DFT results

Compound & Space group & Case & Method & Remark & Result & experiment \\
\hline
Cs3RbC4N4 & Fmm2 & - & PBEsol & - & formation energy -0.23 eV per atom & - \\
cesium silver indium chloride double perovskite & - & - & r2SCAN & - & lowest optical phonon at the zone centre (negative if imaginary) 47.24 cm⁻¹; mean lattice thermal conductivity at 300 K 0.594 W/(m K); mean lattice thermal conductivity at 300 K with a single isotope of each element 0.596 W/(m K) & - \\
Al$_5$BN$_6$ & P31m, trigonal & - & r2SCAN & - & lowest optical phonon at the zone centre (negative if imaginary) 267.5 cm⁻¹; mean lattice thermal conductivity at 300 K 122.7 W/(m K); lattice thermal conductivity across the c axis at 300 K 119.1 W/(m K); lattice thermal conductivity along the c axis at 300 K 129.8 W/(m K); mean lattice thermal conductivity at 300 K with a single isotope of each element 123.3 W/(m K) & - \\
Sn$_4$AuAgCa$_6$ & I4/mmm, tetragonal & - & PET-OMat-S (machine-learned potential) & - & shear modulus (Hill average) 16.39 GPa; Young's modulus (Hill average) 42.85 GPa; elastic constant C11 56.17 GPa; elastic constant C12 17.84 GPa; elastic constant C13 32.21 GPa; elastic constant C33 61.63 GPa & - \\
RaLi$_4$Sb$_2$ & R$\bar{3}$m, rhombohedral & - & PBEsol & - & elastic constant C13 9.72 GPa; elastic constant C33 68.78 GPa; elastic constant C44 17.08 GPa; Poisson's ratio (Hill average) 0.196; longitudinal speed of sound in a polycrystal 3.577 km/s; transverse speed of sound in a polycrystal 2.200 km/s & - \\
TlSbTeO6 & P312 & - & LDA & - & volume 15.8 Å³ per atom & - \\
cadmium indium selenide & I422, tetragonal & - & WC & - & volume 25.7 Å³ per atom & - \\
PbCdO$_3$ & R$\bar{3}$, rhombohedral & - & HISS+SOC & - & theoretical band gap 2.22 eV & - \\
CdPb2SnTe4 & P2/m & - & r2SCAN & - & theoretical band gap 0.00 eV & - \\
WTa$_5$Ti$_2$ & C2, monoclinic & - & SevenNet-l3i5 (machine-learned potential) & - & shear modulus (Hill average) 24.86 GPa; Young's modulus (Hill average) 71.32 GPa; highest zone-centre vibration of the computed cell 213.8 cm⁻¹; energy of mixing from TiW3 and TiTa3 in the Immm structure -23.33 meV/atom; Poisson's ratio (Hill average) 0.434; longitudinal speed of sound in a polycrystal 3.922 km/s & - \\
Cd3AsBr3 & Pm & - & OFR2 & - & electron effective mass 0.16 electron masses & - \\
ZrYF$_6$ & Fm$\bar{3}$m, cubic & +1% uniaxial strain along [110] & HSE06 & without LO-TO splitting & highest zone-center phonon 558 cm⁻¹ & - \\
SbSeCl & C2/m, monoclinic & - & HSE06+D3(BJ) & - & volume 26.8 Å³ per atom & - \\
Nb3Rh & Pm-3n & +0.75% biaxial strain in the (001) plane & HSE06 & without LO-TO splitting & highest zone-center phonon 323 cm⁻¹ & - \\
Sn$_2$Ir$_2$Zn & P$\bar{3}$m1, trigonal & on the lattice of MgIr2Sn2 & r2SCAN & - & phonon-limited resistivity at 300 K 26.4 μΩ cm & - \\
Cu$_5$Ru & Cmmm, orthorhombic & - & MACE-MPA-0 (machine-learned potential) & - & volume 12.4 Å³ per atom & - \\
LaTi2CoIr & Cmcm & - & HSE06 & - & volume 18.6 Å³ per atom & - \\
Rb2AuCuSe2 & C2/m & - & r2SCAN+D3(BJ)-ATM & - & static dielectric constant 7.1 & - \\
Sb3O4I & P4/mmm & - & MACE-MPA-0 (machine-learned potential) & - & bulk modulus 77 GPa & - \\
CaZn3Au4 & P4/mmm & - & HISS+SOC & - & volume 17.6 Å³ per atom & - \\
tin disulfide & P2$_1$/c, monoclinic & - & LDA & without LO-TO splitting & highest zone-center phonon 373 cm⁻¹ & SnS2 (P-3m1): highest zone-centre phonon 339 cm⁻¹ (single crystal, room-temperature far-infrared reflectivity) \\
LaMn2AlGaSi & P4mm & - & PBEsol+DMFT & - & largest lasting moment of a d shell in the paramagnet 1.068 μB; largest instantaneous moment of a d shell 2.152 μB; mass enhancement of the quasiparticles 2.289 & - \\
In2AlGaNSb3 & Pmm2 & - & HSE06 & - & highest zone-centre vibration of the computed cell 508.0 cm⁻¹ & - \\
Mg2PbSiSb4 & I-4 & - & PBEsol & - & volume 32.8 Å³ per atom & - \\